Sr3Al3Si2NbO14 (space group No. 150) by TASK (remark: doubtful) -> hole mass (harmonic mean over directions) 3.008 m_e
TiZrGe2O8 (space group No. 82), +2.4% biaxial strain in the (001) plane by hybrid DFT (HSE06) -> calculated band gap 3.98 eV
Li5PO5 (space group No. 12) by DFT-LDA -> energy of formation -2.34 eV per atom
CoFeTiGe (space group No. 216), on the lattice of CrFeCoGe by DFT (r2SCAN) -> density of states within about 0.2 eV of the Fermi level 0.427 states/eV per atom, mean Fermi velocity 2.690 10⁵ m/s, spin polarisation near the Fermi level 95.37 %, shear modulus (Hill average) 99.04 GPa, Young's modulus (Hill average) 264.2 GPa, elastic constant C11 337.4 GPa
GaNiSc2 (space group No. 123) by MACE-MPA-0 (machine-learned potential) -> bulk modulus 84 GPa
C9H8BrNS (space group No. 2) by rVV10 -> bulk modulus 8 GPa
Zn2CdMg2Se5 (space group No. 119), +1.2% uniaxial strain along [100] by DFT (PBEsol) -> volume 25.1 Å³ per atom
Cs2Hg2Br2I3Cl (space group Pm), -1.6% uniaxial strain along [001] by SevenNet-0 (machine-learned potential) (remark: doubtful: it relaxed to a cell whose proportions differ from the given one's by over 8%) -> volume 49.7 Å³ per atom
Fe4Sb4Se3S (space group P1), at 5 GPa by DFT (r2SCAN) -> lattice constant a 5.981 Å, lattice constant b 6.080 Å, lattice constant c 6.085 Å, density 8.003 g/cm³, mean distance to the nearest neighbour 2.344 Å, shortest distance from S to its first shell of neighbours 2.204 Å
ordered ZrS0.2Se1.8 (space group No. 156) by HSE06+D3(BJ) -> calculated band gap 1.01 eV
Ni3AgCuIn3 (space group Pmm2), on the lattice of Ni3AgCuAl3 by DFT-LDA -> density of states within about 0.2 eV of the Fermi level 0.426 states/eV per atom
BaAgGa3 (space group I4mm), +3.38% shear strain between [001] and [100] by DFT (r2SCAN) (remark: doubtful) -> longest distance from Ga to its first shell of neighbours 2.725 Å
TiSOCl6 (space group P-1) by rev-vdW-DF2 -> hole mass (harmonic mean over directions) 2.471 m_e
Sn2Pb5Se7 (space group No. 71), Immm order with 29% unlike pairs by BLYP (remark: doubtful: it includes the strain energy of another functional's geometry) -> energy of formation -0.58 eV per atom
Ta2VSiC4 (space group No. 160) by DFT (r2SCAN) -> energy of formation -0.27 eV per atom
Pb4Pd3 (space group No. 12) by SevenNet-0 (machine-learned potential) -> bulk modulus 63 GPa
Sn2TiLiO6 (space group No. 87) by DFT (r2SCAN) -> density 5.720 g/cm³, mean distance to the nearest neighbour 1.949 Å, lattice constant a 5.619 Å, lattice constant c 7.138 Å, mean distance from the Sn site to its 4 nearest neighbours 2.174 Å
Ni2TiHfSi2 (space group No. 160), -1.5% biaxial strain in the (0001) plane by DFT (PBEsol) -> volume 14.5 Å³ per atom
In2MgSe4 (space group No. 97), at 4 GPa by DFT (r2SCAN) (remark: doubtful: two programs disagree under PBEsol) -> refractive index at 589 nm 3.316
Au5Bi (space group P2/m) by HSE12 (remark: doubtful: it relaxed to a cell whose proportions differ from the given one's by over 8%) -> volume 19.4 Å³ per atom
AgFe4Hf (space group No. 216) by hybrid DFT (HSE06) -> lowest optical phonon at the zone centre (negative if imaginary) 124.8 cm⁻¹
NbS2 (space group No. 194) by r2SCAN-L (remark: doubtful: it includes the strain energy of another functional's geometry) -> energy of formation -1.18 eV per atom [measured: NbS2 (phase not stated): formation enthalpy -356 kJ/mol (298.15 K)]
Hf4BP3 (space group No. 221) by hybrid DFT (HSE06) (remark: doubtful: it includes the strain energy of another functional's geometry) -> energy of formation -1.18 eV per atom
Ca2HfFeO6 (space group Fm-3m) by WC -> density of states within about 0.2 eV of the Fermi level 0.344 states/eV per atom, spin polarisation near the Fermi level -100 %, largest spin moment on one atom 1.655 μB
PtRh4 (space group No. 166) by PBEsol+DMFT -> largest lasting moment of a d shell in the paramagnet 0.134 μB, largest instantaneous moment of a d shell 1.312 μB, mass enhancement of the quasiparticles 1.187
W4Mn8TiTa3 (space group No. 221) by DFT (PBEsol) -> density of states within about 0.4 eV of the Fermi level 0.990 states/eV per atom
PbBa3O4 (space group No. 65) by DFT-LDA -> hole mass (harmonic mean over directions) 0.652 m_e, shear modulus (Hill average) 40.14 GPa, Young's modulus (Hill average) 105.0 GPa, Poisson's ratio (Hill average) 0.308, longitudinal speed of sound in a polycrystal 4.424 km/s
YSc4Ir5 (space group P4/mmm), +1.6% biaxial strain in the (001) plane by DFT (PBEsol) -> volume 17.1 Å³ per atom
C6H12N3OP (space group No. 160), at 2 GPa by r2SCAN+D3(BJ) -> volume 7.1 Å³ per atom [measured: C6H12N3OP (R3m) at ambient pressure: volume 7.89 Å³/atom (diffraction)]
PbCd2ZnSe4 (space group Cm), -0.8% biaxial strain in the (010) plane by B3LYP -> calculated band gap 1.26 eV
SnIn2Au2Sb (space group No. 160) by DFT (r2SCAN) -> energy of formation -0.14 eV per atom
2H-CuYO2, -4.5% biaxial strain in the (0001) plane by MN15-L -> calculated band gap 2.79 eV [measured: unstrained CuYO2 (phase not stated): optical gap 3.5 eV]